Simulation summary

La2FeCoSi2 in P-4m2, biaxially strained by -2.25% in the (001) plane; DFT (PBEsol); strain perpendicular to the (001) plane: 2.670 %
CsKSnCl6 in F-43m, uniaxial strain ε = -0.8% along [001]; DFT (PBE) (remark: doubtful); hole effective mass mh* harmonically averaged over directions: 1.899 m_0
Ti2Au in I4/mmm, pressure: 1.5 GPa; DFT (PBEsol) (remark: doubtful); mean density of states in a window of roughly ±0.2 eV centred on EF: 0.484 states/eV per atom
Hf2TiC3 in P2/m; DFT (PBEsol); shortest C–X distance (X in the first shell): 2.214 Å; longest C bond length in the first coordination shell: 2.300 Å
AuCoSn2 in Imm2; PET-OMat-S (machine-learned potential); Hill shear modulus: 27.29 GPa; Hill-averaged Young's modulus: 74.75 GPa
D023 HfAl3 in I4/mmm; DFT-LDA; mean density of states in a window of roughly ±0.2 eV centred on EF: 0.281 states/eV per atom
RuMoCN in P-6m2, pressure: 4 GPa; DFT (PBEsol); volume change: -1.122 %
NbMoS2Se2 in Cm; GFN1-xTB (tight binding); cell volume per atom: 17.1 Å³ per atom
GaB3N2As2 in Pmm2; r2SCAN meta-GGA; hole effective mass mh* harmonically averaged over directions: 0.360 m_0
L12 TaRh3 in Pm-3m; DFT (PBEsol); mean density of states in a window of roughly ±0.2 eV centred on EF: 0.524 states/eV per atom; average Fermi velocity: 5.347 10⁵ m/s; melting point: 2426 K; vs experiment: melting point = 2125 °C (congruent)
BaCd2Sb2 in P-3m1; r2SCAN meta-GGA (remark: doubtful: the gap is so narrow that the bands may be crossed or inverted); calculated bandgap: 0.14 eV
GaAlPSb in R3m, biaxially strained by +1% in the (0001) plane; B3LYP; calculated minimum direct energy gap: 1.319 eV
LiCrAsO4 in Pnma; PBE+U; formation energy from the elements: -2.01 eV/atom
MoTe2 in Pa-3; WC; calculated bandgap: 0.00 eV; vs experiment: MoTe2 (P63/mmc): band gap = 1.04 eV (unstrained, layered flake in photodetector)
InBSb2 in P3m1; PET-OMat-S (machine-learned potential) (remark: without LO-TO splitting); highest optical phonon frequency at Γ: 483 cm^-1
TiN in Fm-3m, on the lattice of ZrN; DFT (PBEsol); mean density of states in a window of roughly ±0.2 eV centred on EF: 0.578 states/eV per atom; average Fermi velocity: 5.535 10⁵ m/s
NaNbO3 in Pnma; RPBE (remark: doubtful: it includes the strain energy of another functional's geometry); relative total energy (Pm-3m phase taken as zero): 7.47 meV atom⁻¹
Cs2Pb2Cl3Br3 in Pmmm; PBE+SOC (remark: doubtful: it includes the strain energy of another functional's geometry); formation energy from the elements: -1.58 eV/atom
GaAlO3 in I4/mcm; DFT (PBE); lowest zone-center optical phonon frequency (negative if imaginary): -334.0 cm^-1
ordered Mg0.5Zn0.5O in R3m, biaxially strained by +2.4% in the (0001) plane; DFT-LDA; cell volume per atom: 11.9 Å³ per atom
cubic rubidium lead trichloride, pressure: 0.5 GPa; PW91; calculated minimum direct energy gap: 1.989 eV
MoN in P63/mmc; AM05; mean density of states in a window of roughly ±0.2 eV centred on EF: 0.400 states/eV per atom
ordered Ga0.5Al0.5N in P3m1; HSE06@PBE; calculated minimum direct energy gap: 4.096 eV
ZnZr2 in I4/mmm, same cell size and shape as AuZr2; DFT-LDA; lowest zone-center optical phonon frequency (negative if imaginary): 134.9 cm^-1
CaHfAu10 in P6/mmm; DFT (PBEsol); ρ_calc: 15.56 g/cm^3; ⟨dNN⟩: 2.793 Å; a: 5.361 Å; unit-cell parameter c: 9.384 Å; Au-site bond distance averaged over the first neighbor shell: 2.849 Å
Ti3V3GeSi2 in P-62m; DFT (PBE); mean density of states in a window of roughly ±0.2 eV centred on EF: 1.014 states/eV per atom; spin polarisation of the electronic states near the Fermi level: 46.47 %; maximum local spin moment: 0.556 μB
VPtSi in F-43m; HSEsol; maximum local spin moment: 1.183 μB
TiAl3O6 in R3, biaxially strained by +2.25% in the (0001) plane; DFT-LDA; mean density of states in a window of roughly ±0.2 eV centred on EF: 0.563 states/eV per atom; spin polarisation of the electronic states near the Fermi level: 100 %; maximum local spin moment: 1.006 μB
Pb3ZrTi2O9 in Cmmm, at 6 GPa; DFT (PBE); hole effective mass mh* harmonically averaged over directions: 0.461 m_0
La2NiO4 in Fmmm, biaxially strained by +1.2% in the (110) plane; PET-OMat-S (machine-learned potential); cell volume per atom: 13.9 Å³ per atom; vs experiment: unstrained La2NiO4 (Cmce): volume = 13.46 Å³/atom (diffraction)
GeHfO3 in Amm2; PBE0; calculated minimum direct energy gap: 4.897 eV
CrNbSe4, freestanding sheet; HSE03; net magnetic moment μ: 0.47 μB per atom